With r2SCAN+SOC, we obtain for the tetragonal RuPt₅ (110) surface (#123) (7.7 Å film) a work function Φ of 5.54 eV.
With WC, we obtain for cubic LaPt (#225) an electronic density of states near the Fermi level (within about 0.2 eV) of 0.525 states/eV per atom and a Fermi velocity averaged over the Fermi surface of 6.978 10⁵ m/s.
With mBEEF, we obtain for the monoclinic Y₂Al₃Si₂ (001) surface (#12) (6.4 Å film) a calculated band gap E_g of 0.00 eV.
Calculations on Se substituting for Bi (8-fold site) in RuBi2O6 (C2/m) (1 in 8) with PBEsol yield an electronic density of states near the Fermi level (within about 0.4 eV) of 0.408 states/eV per atom.
Calculations on a neutral Sc vacancy (site 3 of 3) in YSc3Cu4 (P4/mmm) (32-atom cell) with PBEsol yield an electronic density of states near the Fermi level (within about 0.4 eV) of 0.822 states/eV per atom.
With HSE06, we obtain for the Si_Ge defect (next to 2 Ge, 5 Hf and 4 Mo) in trigonal Hf₅Mo₅Ge₆ (#150) (1 in 12) (remark: doubtful: it includes the strain energy of another functional's geometry) a substitutional energy of -0.43 eV.
Calculations on a (100) thin film of CsRbCaCl₄ (about 8 Å thick) with r²SCAN yield a calculated band gap E_g of 5.35 eV.
Calculations on trigonal CsSrSbBr₆ (#149) with PET-MAD-S 1.6 (machine-learned potential) (remark: without LO-TO splitting) yield a maximum zone-center phonon frequency (no LO-TO splitting) of 177 cm^-1.
Calculations on monoclinic CaTl₂I₄ (#12) with r²SCAN yield an electron band mass of 0.47 m₀.
Calculations on the Bi_Ta defect in tetragonal TiTaSn₄ (#140) (1 in 4) with WC yield an electronic density of states near the Fermi level (within about 0.4 eV) of 0.674 states/eV per atom.
With TM, we obtain for the tetragonal Y₄AuAl₃ (110) surface (#123) (10.1 Å film) a work function Φ of 3.46 eV.
Calculations on Ag2HgSeI2 (Cmc21) with HSE06 yield a calculated band gap E_g of 2.24 eV.
With LDA, we obtain for Fe12Co3Ni (Pm-3m) a formation energy from the elements of 0.04 eV/atom.
Calculations on tetragonal Cs₂SnBr₄I₂ (#139) with PET-OMAD-S (machine-learned potential) yield an elastic tensor component C44 of 8.09 GPa, a Poisson's ratio from the Hill-averaged bulk and shear moduli of 0.262, a polycrystalline P-wave velocity of 2.007 km/s, a v_t (polycrystal) of 1.139 km/s and a θ_D from elastic constants of 112.3 K.
Calculations on the (100) surface of Ag2GaAl6 (C2/m) (12.7 Å film) with WC yield an electronic density of states near the Fermi level (within about 0.2 eV) of 0.444 states/eV per atom.
With PBEsol, we obtain for the neutral Va_Zn defect (5-fold site) in tetragonal Sr₃YZn₄ (#123) (32-atom cell, from the pure elements) a defect formation enthalpy ΔH_f of 1.10 eV.
Calculations on the orthorhombic Fe₃RhPd₂ (100) surface (#65) (3.8 Å film) with PBEsol+DMFT yield a largest long-lived d-shell local moment in the paramagnetic state of 2.882 μB and a maximum short-time (τ = 0) d-shell moment of 3.003 μB.
With PBEsol, we obtain for the orthorhombic LaCuIn₂ (100) surface (#63) (9.0 Å film) a surface energy per unit area of 1.11 J m-2.
With HSE06, we obtain for the tetragonal SmScSi (001) surface (#139) (7.8 Å film) an electronic density of states near the Fermi level (within about 0.2 eV) of 0.265 states/eV per atom, a near-E_F spin polarization of 50.29 % and a max. atomic spin moment m_s of 5.870 μB.
Calculations on the neutral Va_Ag defect in tetragonal Sc₂Zr₂Ag (#139) (25-atom cell) with HSE06 yield an electronic density of states near the Fermi level (within about 0.4 eV) of 1.071 states/eV per atom.
Calculations on the tetragonal Tl₂SeCl₂Br₄ (101) surface (#87) (5.8 Å film) with EV93 yield a CBM depth below vacuum of 4.06 eV.
Calculations on trigonal La₃O₈ (#162) with r²SCAN yield a V/N of 17.2 Å³/atom.
With LDA+SOC, we obtain for Zr substituting for Ca in CaLaAl2Si2 (P-3m1) (1 in 4) an electronic density of states near the Fermi level (within about 0.4 eV) of 0.377 states/eV per atom.
When PbGeO3 (Pm-3m) is measured, the bulk modulus is 196 GPa (powder, Birch-Murnaghan fit to diamond-anvil-cell P-V data). Calculations on cubic perovskite lead metagermanate with PBEsol yield a B_0 of 180 GPa.
Calculations on the neutral Va_Fe defect in monoclinic RbFeSe₂ (#15) (32-atom cell) with r2SCAN0 yield a calculated E_LUMO − E_HOMO of 0.850 eV, a total magnetic moment per cell of 4 μB and a max. atomic spin moment m_s of 3.837 μB.
Calculations on the tetragonal Li₂MgTiO₄ (100) surface (#119) (6.0 Å film) with HSE06 yield a calculated band gap E_g of 3.66 eV.
Calculations on the tetragonal Y₂Sb (100) surface (#129) (4.4 Å film) with HSE06 (remark: doubtful: it includes the strain energy of another functional's geometry) yield a surface energy per unit area of 0.97 J m-2.
With HSE06, we obtain for MgPd2 (Pnma) (remark: doubtful: it includes the strain energy of another functional's geometry) a formation energy from the elements of -0.75 eV/atom.
Calculations on a 2D sheet of monoclinic Pb₂CdO₂I₂ (#12) (2 layers) with r2SCAN+rVV10 yield a CBM depth below vacuum of 3.14 eV.
With HSE06, we obtain for the (11-20) surface of La2Pt3NiIn2 (P3m1) (9.1 Å film) an electronic density of states near the Fermi level (within about 0.2 eV) of 0.399 states/eV per atom.
Calculations on tetragonal CuLi₄ (#87) with r2SCAN+SOC yield an electronic density of states near the Fermi level (within about 0.4 eV) of 0.362 states/eV per atom.
With r²SCAN, we obtain for a (100)-oriented surface of tetragonal UBi₂ (uranium dibismuthide) (#129) (4.4 Å film) (remark: not the ground state; doubtful: the cell isn't fully relaxed) a surface energy per unit area of 0.62 J m-2.